{"compound": "trigonal LaLuO3", "space_group": "P3m1", "method": "LAK", "electron effective mass [m_e]": 1.19}
{"compound": "monoclinic ordered Ge0.375Si0.625", "space_group": "Cm", "system": "+0.75% uniaxial strain along [100]", "method": "GFN1-xTB (tight binding)", "remark": "doubtful", "electron effective mass [m_e]": 0.29}
{"compound": "rhombohedral ordered Al0.5Ga1.5O3", "space_group": "R3", "method": "PBE+D3", "electron effective mass [m_e]": 0.27}
{"compound": "monoclinic In4AlGaSe3S3", "space_group": "Cm", "method": "DFT (LDA)", "remark": "doubtful", "electron effective mass [m_e]": 0.25}
{"compound": "orthorhombic Sr2TiSnO6", "space_group": "Pmm2", "system": "at 7.5 GPa", "method": "DFT (LDA)", "remark": "doubtful", "electron effective mass [m_e]": 0.73}
{"compound": "alpha-quartz SiO2", "space_group": "P3221", "system": "+1% biaxial strain in the (0001) plane", "method": "DFT (LDA)", "electron effective mass [m_e]": 0.50, "experiment": "SiO2 (amorphous): electron mass = 0.5 m_e (film, tunnelling effective mass, thermally grown thin oxide, Fowler-Nordheim tunnelling)"}
{"compound": "NbS2Br2", "system": "2D sheet", "method": "DFT-PBEsol", "electron effective mass [m_e]": 0.89}
{"compound": "wurtzite InP", "space_group": "P63mc", "system": "-1% biaxial strain in the (11-20) plane", "method": "PBE+D3", "electron effective mass [m_e]": 0.06, "experiment": "InP (P63mc): electron mass = 0.078 m_e (nanostructure, along c, magneto-photoluminescence up to 29 T)"}